First-principles data

compound, symmetry, case, theory, ρph(300 K) in the ab plane [μΩ-cm], "ρc (phonon-limited, 300 K) [μΩ-cm]", total EPC strength λ, conduction-electron mean free path at 300 K [nm], experiment
rock-salt ZrN, Fm-3m, -1.5% biaxial strain in the (001) plane, DFT (r2SCAN), 12.26, 15.62, 0.817, 5.176, "unstrained ZrN (Fm-3m): resistivity = 13.5 μΩ cm (298 K, conductivity), electron–phonon coupling constant = 0.67; unstrained ZrN (fcc, Fm-3m): resistivity = 21 μΩ cm"
LaRh3B2, P6/mmm, -, DFT (PBEsol), 59.72, 14.16, 0.751, 5.139, "electron–phonon coupling constant = 0.43 (hexagonal kagome-layered structure, by McMillan's formula, heat capacity with McMillan formula)"
Os, P63/mmc, at 4.5 GPa, DFT (PBEsol), 7.622, 5.123, 0.401, 9.084, "Os (P63/mmc): electron–phonon coupling constant = 0.382 (by McMillan's formula, from measured Tc and Debye temperature, Coulomb pseudopotential 0.122, McMillan equation); Os (P63/mmc) at ambient pressure: resistivity = 9.09 μΩ cm (273 K, electrical conductivity), resistivity = 8.1 μΩ cm (polycrystal, 273 K, handbook value)"
bcc Mo, -, +1% [111] uniaxial strain, DFT (r2SCAN), 5.426, 5.454, 0.421, 13.16, "unstrained Mo (Im-3m): resistivity = 5.2 μΩ cm (bulk); unstrained Mo (bcc, Im-3m): resistivity = 5 μΩ cm (298 K), electron–phonon coupling constant = 0.41 (by McMillan's formula, from McMillan equation with mu* = 0.13)"